Simulation summary

crystal	symmetry	system	method	remark	result	experimental value
H2O10U3	P-1	fluorine on the oxygen site (F_O) (site 5 of 5), sublattice concentration 1/20	PBEsol	-	lattice constant a 5.477 angstrom; length of lattice vector b 5.929 angstrom; cell parameter along the c axis 7.371 angstrom; mean dopant–nearest-neighbour distance 2.156 angstrom; lattice volume change on a per-atom basis 1.076 %	-
Sb	Imma	-	r²SCAN+D3(BJ)	-	lattice constant a 4.285 angstrom; length of lattice vector b 6.188 angstrom; cell parameter along the c axis 4.577 angstrom; density 6.666 g cm⁻³; nearest-neighbor distance averaged over all atoms 2.885 angstrom; mean interatomic distance between antimony and its 6 nearest neighbouring atoms 3.134 angstrom	Sb (R-3m): density = 6.7 g/cm³ (cast)
Al2FeIr2PdTi2	P-4m2	silver on the iridium site (Ag_Ir) (8-fold site), sublattice concentration 1/8	r2SCAN	-	lattice constant a 4.273 angstrom; cell parameter along the c axis 6.193 angstrom; ⟨dNN⟩ (dopant site, 8-fold coordination) 2.654 angstrom; lattice volume change on a per-atom basis 1.031 %	-
sodium iron oxide NaFeO2	Pc	chlorine on the oxygen site (Cl_O) (site 2 of 2), sublattice concentration 1/16	HSE06	-	lattice constant a 5.872 angstrom; length of lattice vector b 7.113 angstrom; cell parameter along the c axis 5.471 angstrom; lattice volume change on a per-atom basis 4.713 %	-
yttrium platinum arsenide YPt5As	P4/mmm	silicon on the arsenic site (Si_As), sublattice concentration 1/4	r2SCAN	-	lattice constant a 4.061 angstrom; cell parameter along the c axis 7.160 angstrom; ⟨dNN⟩ (dopant site, 8-fold coordination) 2.487 angstrom; lattice volume change on a per-atom basis -0.907 %	-
barium iridium phosphide BaIr8P4	P-1	tellurium on the phosphorus site (Te_P), sublattice concentration 1/8	r2SCAN	-	lattice constant a 3.989 angstrom; length of lattice vector b 7.737 angstrom; cell parameter along the c axis 7.634 angstrom; ⟨dNN⟩ (dopant site, 5-fold coordination) 2.541 angstrom; lattice volume change on a per-atom basis 2.859 %	-
As3Nb8P5	Cmm2	-	r2SCAN	-	lattice constant a 6.761 angstrom; length of lattice vector b 6.772 angstrom; cell parameter along the c axis 11.58 angstrom	-
NiHfP2	P4/nmm	Co substituting for Ni, 1 in 8	r2SCAN	-	lattice constant a 3.575 angstrom; cell parameter along the c axis 8.857 angstrom; ⟨dNN⟩ (dopant site, 8-fold coordination) 2.398 angstrom; lattice volume change on a per-atom basis 0.051 %	-
lutetium palladium silicide LuPd2Si2	I4/mmm	-	r2SCAN	-	lattice constant a 4.081 angstrom; cell parameter along the c axis 9.921 angstrom	-
CdIn4Sb4Se	Cm	-	PBEsol	-	lattice constant a 7.917 angstrom; length of lattice vector b 4.571 angstrom; cell parameter along the c axis 18.69 angstrom	-
Sn5S4Se6	P3m1	In substituting for Sn (site 4 of 5), 1 in 15	r²SCAN+D3(BJ)	-	lattice constant a 3.752 angstrom; cell parameter along the c axis 30.66 angstrom; ⟨dNN⟩ (dopant site, 6-fold coordination) 2.696 angstrom; lattice volume change on a per-atom basis -0.103 %	-
S5Se3Sn2V2	Pm	chlorine on the selenium site (Cl_Se) (site 2 of 3), sublattice concentration 1/6	r²SCAN+D3(BJ)	-	lattice constant a 6.362 angstrom; length of lattice vector b 3.546 angstrom; cell parameter along the c axis 11.64 angstrom; ⟨dNN⟩ (dopant site, 3-fold coordination) 2.632 angstrom; lattice volume change on a per-atom basis 1.142 %	-
NbRh2Zn intermetallic	I4/mmm	-	r2SCAN	-	lattice constant a 4.083 angstrom; cell parameter along the c axis 6.987 angstrom	-
Sc4PdZnGa2	-	(11-20) film, about 9 Å thick ({110} on the underlying cubic axes)	PBEsol	-	lattice constant a 8.076 angstrom; length of lattice vector b 8.088 angstrom; nearest-neighbor distance averaged over all atoms 2.754 angstrom; thickness between the outermost atoms 7.269 angstrom	-
Sr2InAg4Ga3 intermetallic	P-4m2	-	r2SCAN	-	lattice constant a 4.508 angstrom; cell parameter along the c axis 11.15 angstrom; density 6.819 g cm⁻³; nearest-neighbor distance averaged over all atoms 2.806 angstrom; mean interatomic distance between indium and its 4 nearest neighbouring atoms 2.779 angstrom	-
calcium aluminum oxide CaAl4O7	C2/c	-	r2SCAN	-	lattice constant a 12.86 angstrom; length of lattice vector b 8.876 angstrom; cell parameter along the c axis 5.449 angstrom	a = 12.886, b = 8.883, c = 5.442 Å (295 K, powder X-ray diffraction, on the paper's own axes)
TaP	I41md	N substituting for P, 1 in 18	r2SCAN	-	lattice constant a 3.298 angstrom; ⟨dNN⟩ (dopant site, 6-fold coordination) 2.400 angstrom; lattice volume change on a per-atom basis -1.705 %	-
Pt3S2Se8Sn2	P3m1	bromine on the sulfur site (Br_S) (next to 3 Pt), sublattice concentration 1/6	r²SCAN+D3(BJ)	-	lattice constant a 3.738 angstrom; cell parameter along the c axis 28.26 angstrom; ⟨dNN⟩ (dopant site, 3-fold coordination) 2.680 angstrom; lattice volume change on a per-atom basis 1.704 %	-
MgWPd6 intermetallic	P4/mmm	-	r2SCAN	-	lattice constant a 3.907 angstrom; cell parameter along the c axis 7.857 angstrom	-
chromium phosphide CrP	P-6m2	sulfur on the phosphorus site (S_P), with 25% sulfur	r2SCAN	-	lattice constant a 3.089 angstrom; cell parameter along the c axis 2.952 angstrom; ⟨dNN⟩ (dopant site, 6-fold coordination) 2.312 angstrom; lattice volume change on a per-atom basis 0.553 %	-
MgPtIn4 intermetallic	I4/mcm	-	r2SCAN	-	lattice constant a 6.940 angstrom; cell parameter along the c axis 11.03 angstrom	-
Nb3Mo4 intermetallic	R3m	-	r2SCAN	-	lattice constant a 4.529 angstrom; cell parameter along the c axis 19.54 angstrom	-
La4AlSn3 intermetallic	Pmm2	germanium on the aluminum site (Ge_Al), sublattice concentration 1/4	r2SCAN	-	lattice constant a 4.403 angstrom; length of lattice vector b 4.816 angstrom; cell parameter along the c axis 11.92 angstrom; ⟨dNN⟩ (dopant site, 2-fold coordination) 2.954 angstrom; lattice volume change on a per-atom basis -0.595 %	-
HITeZr	-	selenium on the tellurium site (Se_Te) in a sheet, sublattice concentration 1/9	r2SCAN	-	lattice constant a 3.779 angstrom; thickness between the outermost atoms 4.098 angstrom; ⟨dNN⟩ (dopant site, 6-fold coordination) 2.753 angstrom; per-atom area change ΔA/A0 -0.485 %	-
barium gallium silicide Ba3Ga4Si2	C2/m	-	r2SCAN	-	lattice constant a 12.69 angstrom; length of lattice vector b 4.307 angstrom; cell parameter along the c axis 9.044 angstrom	-
stannite Cu2CdSnSe4	I-42m	As substituting for Cu, 25% As	r2SCAN	-	lattice constant a 5.802 angstrom; cell parameter along the c axis 12.28 angstrom; ⟨dNN⟩ (dopant site, 4-fold coordination) 2.668 angstrom; lattice volume change on a per-atom basis 4.370 %	-
AlAs3Ga4P2	Imm2	-	HSE06	-	lattice constant a 3.959 angstrom; length of lattice vector b 3.959 angstrom; cell parameter along the c axis 27.95 angstrom	-
WPt2	Immm	Mg substituting for W, 1 in 9	r2SCAN	-	lattice constant a 2.773 angstrom; length of lattice vector b 3.939 angstrom; cell parameter along the c axis 8.353 angstrom; ⟨dNN⟩ (dopant site, 12-fold coordination) 2.798 angstrom; lattice volume change on a per-atom basis 0.259 %	-
lanthanum nickel rhodium germanide La2Ni3RhGe4	C222	aluminum on the germanium site (Al_Ge) (site 1 of 3), sublattice concentration 1/12	r2SCAN	-	lattice constant a 5.887 angstrom; length of lattice vector b 5.932 angstrom; cell parameter along the c axis 9.966 angstrom; ⟨dNN⟩ (dopant site, 4-fold coordination) 2.451 angstrom; lattice volume change on a per-atom basis -0.002 %	-
AlB2-type B2Ta	-	aluminum on the tantalum site (Al_Ta), with 25% aluminum	r2SCAN	-	lattice constant a 3.029 angstrom; cell parameter along the c axis 3.387 angstrom; ⟨dNN⟩ (dopant site, 12-fold coordination) 2.423 angstrom; lattice volume change on a per-atom basis -1.476 %	-
MgV2O4	I41/amd	Cu substituting for Mg, 1 in 4	r2SCAN	not the ground state	lattice constant a 5.917 angstrom; cell parameter along the c axis 8.388 angstrom; ⟨dNN⟩ (dopant site, 4-fold coordination) 1.987 angstrom; lattice volume change on a per-atom basis -0.577 %	-
Al5AsN4	Cm	oxygen on the nitrogen site (O_N) (site 1 of 2), sublattice concentration 1/12	r2SCAN	-	lattice constant a 5.513 angstrom; length of lattice vector b 17.27 angstrom; cell parameter along the c axis 3.124 angstrom; ⟨dNN⟩ (dopant site, 4-fold coordination) 2.052 angstrom; lattice volume change on a per-atom basis 1.262 %	-